Simulation summary

With PBEsol, we obtain for ordered CuInS1.5Se0.5 (C2, no. 5) an E_f of -0.48 eV/atom. With HSE06@PBE, we obtain for Zn3TeO6 (zinc orthotellurate) (R3, no. 146) a computed direct gap E_g,dir of 3.097 eV. Calculations on YGaAl2N4 (C2/m) (-1% uniaxial strain along [100]) with LDA yield a reciprocal of the direction-averaged inverse hole effective mass of 0.456 m0, a strain energy per atom of 1.335 meV atom⁻¹ and a uniaxial stress (tension positive) of -4.289 GPa. With PBE, we obtain for pyrochlore Nb2Pb2O7 (-2.4% (001) biaxial strain) a ρ of 7.709 g cm⁻³, an avg. NN distance r_NN of 2.085 Å, a min. Nb–1NN distance of 1.981 Å, a maximum first-shell bond length around niobium of 2.014 Å and a lattice strain perpendicular to the (001) planes of 2.124 %. With PBEsol, we obtain for HgS (mercury sulfide) (P63mc, no. 186) (-1% (10-10) biaxial strain) a strain energy per atom of 1.173 meV atom⁻¹ and a half-trace of the in-plane stress tensor (compression negative) of -0.727 GPa. Calculations on Al4GaHgSe8 (F-43m, no. 216) with PET-OMat-S (machine-learned potential) yield a cell volume per atom of 23.5 Å3/atom. Calculations on SnMoSi (P3212, no. 153) with r2SCAN+D3(BJ) (remark: doubtful: the gap is so narrow that the bands may be inverted) yield an electron band mass of 0.47 m0. Calculations on bixbyite alumina with r2SCAN+rVV10 (remark: doubtful: it includes the strain energy of another functional's geometry) yield an E_f of -3.38 eV/atom. Experiment gives Al2O3 (phase not stated) a formation enthalpy of -1676 kJ/mol (298.15 K). Calculations on CaGa2Se4 (calcium selenogallate) (I-4, no. 82) with r²SCAN yield an electron band mass of 0.28 m0. Calculations on MnCr2AuO4 (C2/m, no. 12) with PBE yield a net magnetic moment μ of 1.25 μB per atom. Calculations on ordered MgSe0.75S0.25 (Pm-3m, no. 221) (shear strain of +1.2% between the [001] and [110] directions) with PBE0@PBE yield a computed direct gap E_g,dir of 3.388 eV. With PBEsol, we obtain for ordered Sr1.5Ca1.5AuHg (Amm2, no. 38) an E_f of -0.57 eV/atom. Calculations on CeB6 (cerium hexaboride) (Pm-3m, no. 221) (under uniaxial strain of -0.5% in the [111] direction) with SevenNet-l3i5 (machine-learned potential) (remark: without LO-TO splitting) yield a highest Γ-point phonon frequency of 1368 cm-1. Experimentally, unstrained CeB6 (Pm-3m) has a highest zone-centre phonon of 1271 cm⁻¹ (single crystal, 300 K, Raman scattering). With PBEsol, we obtain for Ni2FeMn (Pmmm, no. 47) (shear strain of +1.2% between the [010] and [001] directions) (remark: not the ground state) a computed bandgap energy of 0.00 eV. With PBE, we obtain for C15 Au2Na a density of states within about 0.2 eV of the Fermi energy of 0.227 states/eV per atom. With PET-OMat-S (machine-learned potential), we obtain for Sn2CuCoTa2 (P3m1, no. 156) a bulk modulus of 131 GPa.